Calculated properties

Calculations on TaNbW4Mo2 [P-4m2] with PET-MAD-S 1.6 (machine-learned potential) yield a volume of 16 Å³ per atom.

Calculations on Ga4SiO8 [C2/m, No. 12] with MACE-MPA-0 (machine-learned potential) yield a formation energy of -2.2 eV per atom.

With r2SCAN meta-GGA, we obtain for TiNi4Ga [C2/m] a lattice constant a of 8.304 Å, a lattice constant b of 3.380 Å, a lattice constant c of 5.307 Å, a density of 8.336 g/cm³, a mean distance to the nearest neighbour of 2.500 Å and a mean distance from Ti to its 12 nearest neighbours of 2.551 Å.

Calculations on LaO2 [C2/m, No. 12] with CAM-B3LYP yield a theoretical smallest direct gap of 9.030 eV.

With r2SCAN meta-GGA, we obtain for Hf2ZrNi [P4/mmm, No. 123] a phonon-limited resistivity at 300 K of 49 μΩ cm.

With SCAN, we obtain for SrPdZnAl2 [I4mm, No. 107] (remark: doubtful: it includes the strain energy of another functional's geometry) a formation energy of -0.6 eV per atom.

Calculations on NbPt [Pmma] (-0.8% uniaxial strain along [001]) with HSE06 hybrid DFT yield a theoretical band gap of 0.0 eV. When unstrained NbPt (phase not stated) is measured, the band gap is 0 eV (a metal, no gap).

Calculations on MgCd3S3Se [P3m1] (-1.2% biaxial strain in the (0001) plane) with DFT (PBEsol) yield a theoretical smallest direct gap of 0.948 eV.

Calculations on Zn3Al5 [R-3m, No. 166] with DFT (PBEsol) (remark: without LO-TO splitting) yield a highest zone-center phonon of 362 cm⁻¹.

Calculations on Si4CGe3 [P-4m2, No. 115] with PET-OMat-S (machine-learned potential) yield a volume of 18 Å³ per atom.

Calculations on Ra2LaBiO6 [C2/m, No. 12] with r2SCAN meta-GGA yield a volume of 18 Å³ per atom.

With rVV10, we obtain for ordered Cd0.5Zn0.5Te [P3m1, No. 156] a lowest optical phonon at the zone centre (negative if imaginary) of -25.17 cm⁻¹.

Calculations on ordered W0.25Mo0.75 [Immm, No. 71] with r2SCAN meta-GGA yield a density of 12.47 g/cm³, a mean distance to the nearest neighbour of 2.732 Å, a lattice constant a of 3.156 Å, a lattice constant b of 4.464 Å, a lattice constant c of 8.919 Å and a mean distance from the W site to its 14 nearest neighbours of 2.914 Å.

Calculations on ordered CdS0.25Se0.75 [Pmn21, No. 31] (at 6 GPa) with r2SCAN meta-GGA yield a lowest optical phonon at the zone centre (negative if imaginary) of 18.40 cm⁻¹.

With DFT (PBEsol), we obtain for Au2Ga2Sn [P-3m1, No. 164] a volume of 21 Å³ per atom.

With HISS, we obtain for KCl2 [C2/m, No. 12] a lowest optical phonon at the zone centre (negative if imaginary) of 42.71 cm⁻¹.

Calculations on Cs2RuZnC6N6 [Fm-3m, No. 225] with PBEsol+DMFT yield a theoretical band gap of 5.0 eV.

With PET-OMat-S (machine-learned potential), we obtain for B1 InAs (+2% biaxial strain in the (001) plane, other dimensions held) (remark: without LO-TO splitting) a highest zone-center phonon of 99 cm⁻¹. Experiment gives unstrained InAs (zincblende, F-43m) a highest zone-centre phonon of 217.4 cm⁻¹ (300 K, polarized micro-Raman).

With r2SCAN meta-GGA, we obtain for ordered Cd0.5Zn0.5S0.875Se0.125 [P3m1, No. 156] (on the lattice of Mg4Zn4S7Se) a lowest optical phonon at the zone centre (negative if imaginary) of 12.52 cm⁻¹, a mean electronic relative permittivity of 5.618 and a long-wavelength refractive index (mean over directions) of 2.370.

With PET-OMat-S (machine-learned potential), we obtain for PdNi8 [I4/mmm, No. 139] (remark: without LO-TO splitting) a highest zone-center phonon of 269 cm⁻¹.

With r2SCAN meta-GGA, we obtain for ScInN2 [C2/m] (+1.2% uniaxial strain along [001]) a longest distance from N to its first shell of neighbours of 2.375 Å and a mean transverse strain of -0.279 %.

With TM, we obtain for SrMgPtSi2 [F222, No. 22] a volume of 19 Å³ per atom.

With r2SCAN meta-GGA, we obtain for CsKAuP [Ama2, No. 40] (on the lattice of RbKAuP) a lowest optical phonon at the zone centre (negative if imaginary) of 47.08 cm⁻¹.

With HSE06 hybrid DFT, we obtain for Cd4Cu [I4/mmm] a formation energy of 0.0 eV per atom.

Calculations on AgAsCO [P21/m] with r2SCAN+D3(BJ) (remark: without LO-TO splitting) yield a highest zone-center phonon of 1955 cm⁻¹.

Calculations on ordered In0.5Ga0.5P0.25Sb0.75 [P3m1, No. 156] with DFT (PBEsol) yield a bulk modulus of 51 GPa.

With PET-MAD-S 1.6 (machine-learned potential), we obtain for MoIr [P-6m2, No. 187] a lowest optical phonon at the zone centre (negative if imaginary) of 138.5 cm⁻¹.

With r2SCAN meta-GGA, we obtain for ordered In0.5Al0.5P0.5Sb0.5 [P21/m, No. 11] a bulk modulus of 62 GPa.

Calculations on Ge3C [P3m1] with HSEsol yield a theoretical band gap of 0.0 eV.

With DFT-LDA, we obtain for ordered Sn0.25Si0.75 [P-6m2, No. 187] a theoretical band gap of 0.0 eV.

With PBE0, we obtain for elpasolite Cs2KAlF6 a theoretical smallest direct gap of 9.745 eV.

Calculations on Nb2MoZn [P4/mmm, No. 123] (-1.5% uniaxial strain along [110]) with BEEF-vdW yield a lowest optical phonon at the zone centre (negative if imaginary) of 131.4 cm⁻¹.